Relaxed structures from a DFT study of Ge (Fd-3m) with O on 1.56% of the Ge sites (6.8×10²⁰ cm⁻³); periodic array of neutral dopants, at the undoped r2SCAN lattice

They can include metastable forms, forms that only their symmetry keeps from distorting, and reference structures, such as a clean host or a free molecule. Many lattices were held, and may come from another functional.

A doped cell (63 Ge and 1 O atoms), relaxed in r2SCAN on the undoped crystal's lattice:
64
Lattice="11.353 0 0 0 11.353 0 0 0 11.353" pbc="T T T"
Ge 0.619 0.739 0.632
Ge 9.254 3.457 0.632
Ge 6.375 0.656 0.72
Ge 3.543 3.532 0.692
Ge 6.372 6.348 0.724
Ge 0.694 6.381 0.692
Ge 3.51 9.21 0.724
Ge 9.171 9.214 0.72
Ge 4.98 2.135 2.115
Ge 10.641 2.126 2.147
Ge 7.817 4.916 2.094
Ge 2.138 4.976 2.105
Ge 4.958 7.796 2.138
Ge 10.65 7.819 2.115
Ge 2.078 10.656 2.094
Ge 7.785 10.624 2.168
Ge 3.557 0.712 3.539
Ge 0.724 3.562 3.533
Ge 9.226 6.395 3.539
Ge 9.218 0.703 3.567
Ge 6.403 3.532 3.552
Ge 3.543 6.382 3.552
Ge 0.694 9.241 3.552
Ge 6.372 9.21 3.586
Ge 2.145 2.148 4.951
Ge 7.839 2.151 4.997
Ge 4.991 4.976 4.957
Ge 10.663 4.983 4.951
Ge 2.138 7.829 4.957
Ge 7.817 7.84 5.018
Ge 5.002 10.656 5.018
Ge 10.666 10.677 4.997
Ge 0.692 0.797 6.404
Ge 9.311 3.53 6.404
Ge 3.563 3.562 6.372
Ge 0.724 6.401 6.372
Ge 6.403 6.381 6.402
Ge 3.543 9.241 6.402
Ge 6.464 0.739 6.477
Ge 9.254 9.302 6.477
Ge 4.949 2.126 7.807
Ge 7.839 4.937 7.783
Ge 2.145 4.983 7.785
Ge 4.98 7.819 7.799
Ge 10.641 7.787 7.807
Ge 2.099 10.677 7.783
Ge 10.528 2.013 7.921
Ge 7.887 10.725 8.061
Ge 0.692 3.53 9.137
Ge 3.528 0.703 9.231
Ge 6.464 3.457 9.194
Ge 3.557 6.395 9.222
Ge 9.218 6.366 9.231
Ge 0.619 9.302 9.194
Ge 6.375 9.214 9.277
O 8.748 0.234 9.7
Ge 7.887 1.873 10.561
Ge 2.099 2.151 10.61
Ge 5.002 4.916 10.631
Ge 10.666 4.937 10.61
Ge 2.078 7.84 10.631
Ge 10.388 10.725 10.561
Ge 7.785 7.766 10.663
Ge 4.927 10.624 10.663

A doped cell (63 Ge and 1 O atoms), relaxed in r2SCAN on the undoped crystal's lattice:
64
Lattice="11.353 0 0 0 11.353 0 0 0 11.353" pbc="T T T"
Ge 0.664 0.716 0.664
Ge 6.431 0.703 0.664
Ge 3.551 3.546 0.708
Ge 9.231 3.503 0.664
Ge 0.708 6.39 0.708
Ge 6.388 6.383 0.708
Ge 3.544 9.226 0.708
Ge 9.217 9.269 0.664
Ge 4.989 2.129 2.107
Ge 10.645 2.13 2.128
Ge 7.804 4.945 2.107
Ge 2.129 4.968 2.129
Ge 4.966 7.804 2.129
Ge 10.644 7.827 2.107
Ge 2.107 10.643 2.107
Ge 7.804 10.642 2.128
Ge 3.548 0.71 3.548
Ge 9.224 0.71 3.548
Ge 6.388 3.546 3.544
Ge 3.548 6.386 3.548
Ge 9.224 6.386 3.548
Ge 0.708 9.226 3.544
Ge 0.708 3.546 3.551
Ge 6.388 9.226 3.551
Ge 2.107 2.129 4.989
Ge 7.804 2.13 4.967
Ge 10.644 4.945 4.989
Ge 4.966 4.968 4.966
Ge 2.129 7.804 4.966
Ge 7.804 7.827 4.989
Ge 4.989 10.643 4.989
Ge 10.645 10.642 4.967
Ge 0.664 0.703 6.431
Ge 6.431 0.716 6.431
Ge 3.544 3.546 6.388
Ge 9.217 3.503 6.431
Ge 0.708 6.383 6.388
Ge 6.388 6.39 6.388
Ge 3.551 9.226 6.388
Ge 9.231 9.269 6.431
Ge 4.967 2.13 7.804
Ge 2.107 4.945 7.804
Ge 7.804 4.967 7.804
Ge 4.989 7.827 7.804
Ge 10.645 7.806 7.804
Ge 2.128 10.642 7.804
Ge 10.514 1.999 7.935
Ge 7.935 10.773 7.935
Ge 3.548 0.71 9.224
O 9.224 0.71 9.224
Ge 0.664 3.503 9.231
Ge 6.431 3.503 9.217
Ge 3.548 6.386 9.224
Ge 9.224 6.386 9.224
Ge 0.664 9.269 9.217
Ge 6.431 9.269 9.231
Ge 7.935 1.999 10.514
Ge 10.514 10.773 10.514
Ge 2.128 2.13 10.645
Ge 4.989 4.945 10.644
Ge 10.645 4.967 10.645
Ge 2.107 7.827 10.644
Ge 7.804 7.806 10.645
Ge 4.967 10.642 10.645

A doped cell (63 Ge and 1 O atoms), relaxed in r2SCAN on the undoped crystal's lattice:
64
Lattice="11.353 0 0 0 11.353 0 0 0 11.353" pbc="T T T"
Ge 9.207 3.408 0.566
Ge 9.282 9.346 0.589
Ge 0.731 0.711 0.686
Ge 6.337 0.664 0.724
Ge 3.578 3.569 0.724
Ge 0.681 6.372 0.707
Ge 6.418 6.395 0.708
Ge 3.514 9.196 0.743
Ge 4.98 2.139 2.147
Ge 10.642 2.112 2.095
Ge 7.833 4.909 2.066
Ge 2.125 4.972 2.128
Ge 4.985 7.796 2.137
Ge 10.634 7.845 2.09
Ge 2.112 10.633 2.147
Ge 7.832 10.642 2.102
Ge 3.541 0.713 3.548
Ge 9.227 0.713 3.544
Ge 0.683 3.55 3.529
Ge 3.545 6.388 3.546
Ge 9.221 6.387 3.546
Ge 6.419 9.224 3.537
Ge 6.419 3.551 3.552
Ge 0.679 9.229 3.565
Ge 2.113 2.147 4.95
Ge 4.984 10.639 4.946
Ge 7.833 2.136 4.989
Ge 10.636 4.931 5.004
Ge 4.986 4.98 4.953
Ge 2.126 7.807 4.963
Ge 7.833 7.867 5.025
Ge 10.639 10.668 4.997
Ge 0.731 0.713 6.405
Ge 6.34 0.762 6.369
Ge 3.516 3.585 6.352
Ge 0.682 6.407 6.386
Ge 6.419 6.38 6.382
Ge 3.581 9.209 6.365
Ge 9.282 3.43 6.504
Ge 9.206 9.37 6.525
Ge 4.903 2.161 7.774
Ge 7.832 4.944 7.799
Ge 2.114 4.989 7.79
Ge 4.984 7.788 7.795
Ge 10.637 7.84 7.822
Ge 2.167 10.62 7.777
Ge 10.671 1.924 8.009
Ge 7.655 10.828 7.987
Ge 3.536 0.712 9.223
O 8.286 0.708 9.227
Ge 0.732 3.529 9.219
Ge 6.338 3.566 9.174
Ge 3.542 6.391 9.223
Ge 9.227 6.387 9.223
Ge 0.731 9.246 9.22
Ge 6.338 9.21 9.272
Ge 10.673 10.847 10.438
Ge 7.655 1.948 10.46
Ge 10.642 4.937 10.622
Ge 4.981 4.989 10.648
Ge 7.833 7.832 10.646
Ge 2.165 2.157 10.666
Ge 2.113 7.793 10.658
Ge 4.904 10.617 10.672
